{"formula": "TbAl2", "sg": "Fd-3m", "xc": "r2SCAN", "volume per atom [Å^3/atom]": 20}
{"formula": "NbPSe", "sg": "Immm", "xc": "r2SCAN", "volume per atom [Å^3/atom]": 18, "experimental value": "volume = 17.15 Å³/atom (diffraction)"}
{"formula": "LiCaGaN2", "sg": "P21/c", "xc": "r²SCANh", "volume per atom [Å^3/atom]": 12}
{"formula": "Sn3WO6", "sg": "P1", "xc": "r2SCAN", "volume per atom [Å^3/atom]": 16}
{"formula": "K3BiAs6Se12", "sg": "P-3", "xc": "r²SCAN+rVV10", "volume per atom [Å^3/atom]": 29}
{"formula": "Ge3Te4", "sg": "Cmmm", "xc": "r2SCAN", "volume per atom [Å^3/atom]": 28}
{"formula": "KCa2LaF8", "sg": "I4/mmm", "xc": "r2SCAN", "volume per atom [Å^3/atom]": 15}
{"formula": "HgBiAs (mercury bismuth arsenide)", "sg": "R3m", "xc": "rev-vdW-DF2", "volume per atom [Å^3/atom]": 30}
{"formula": "ordered In0.75Ga0.25As", "sg": "P-43m", "xc": "r²SCAN+rVV10", "volume per atom [Å^3/atom]": 29}
{"formula": "Tb-Ag-Ga compound Tb3Ag3Ga8", "sg": "Immm", "xc": "r2SCAN", "volume per atom [Å^3/atom]": 19}
{"formula": "Co-Sn compound Co3Sn4", "sg": "C2/m", "xc": "r2SCAN", "volume per atom [Å^3/atom]": 18}
{"formula": "ScNbGe (scandium niobium germanide)", "sg": "I4/mmm", "xc": "r2SCAN", "volume per atom [Å^3/atom]": 19}
{"formula": "Ca2LaRuO6 (calcium lanthanum ruthenium oxide)", "sg": "Pc", "xc": "r2SCAN", "volume per atom [Å^3/atom]": 13}
{"formula": "ordered CdTe0.8S0.2", "sg": "P3m1", "xc": "r²SCAN+rVV10", "volume per atom [Å^3/atom]": 33}
{"formula": "Th3P4-type La3Se4", "xc": "r2SCAN", "volume per atom [Å^3/atom]": 27, "experimental value": "volume = 26.45 Å³/atom (diffraction)"}
{"formula": "BaSrMgAs2 (barium strontium magnesium arsenide)", "sg": "Cmc2_1", "xc": "r²SCAN+rVV10", "volume per atom [Å^3/atom]": 30}